DFT results

* Cs2KMoBrF5 in I4mm, +1.5% biaxial strain in the (001) plane: CHGNet 0.3.0+D3(BJ) (machine-learned potential) minimum optical phonon frequency ω_min at the Γ point (imaginary modes negative) 30.80 cm^-1
* TaHfC2 in R3m: HSE E_form -0.6 eV atom⁻¹
* HfCu3Se4 in P-43m: optB88-vdW density of states N(E) averaged over approximately E_F ± 0.4 eV 0.688 states/eV per atom
* Ru2Ni2Co in Immm: PET-OMat-S (machine-learned potential) (remark: without LO-TO splitting) highest optical phonon frequency at Γ 245 cm^-1
* ordered In1.5Al0.5NSb in Pm: r²SCAN density of states N(E) averaged over approximately E_F ± 0.4 eV 0.248 states/eV per atom, highest zone-center phonon frequency of the computed cell 715.5 cm^-1
* PbGa2S2Se2 in Cccm: HSE12 average volume per atom 25 Å³ per atom
* chalcopyrite silver gallium selenide: optB86b-vdW average volume per atom 25 Å³ per atom [expt.: volume 24.42 Å³/atom (diffraction)]
* NaCdBi in F-43m: SOGGA (remark: without LO-TO splitting) highest optical phonon frequency at Γ 165 cm^-1
* B1 hafnium nitride, +2.4% uniaxial strain along [111]: PET-MAD-S 1.6 (machine-learned potential) strain energy E_s 4.501 meV atom⁻¹, uniaxial stress (tension positive) 5.419 GPa
* TaMnFeSn in F-43m: r²SCAN cell parameter a 6.093 Å, crystal density 12.05 g/cm³, mean NN distance 2.638 Å
* MgBeZn2S4 in P3m1: LDA average volume per atom 18 Å³ per atom
* CuSiSbS in R3m: TASK calculated bandgap 0.8 eV
* ZnGaSbTe in R3m: r²SCAN calculated min. direct gap 0.859 eV
* lanthanum oxyselenide in P-3m1, at 1 GPa: r²SCAN ΔV/V_0 -1.004 %
* Ag5Y in P4/mmm: MACE-MPA-0 (machine-learned potential) C44 32.66 GPa, ν_VRH 0.351
* tetragonal iron disilicide, +1% uniaxial strain along [001]: HSE (remark: without LO-TO splitting) highest optical phonon frequency at Γ 562 cm^-1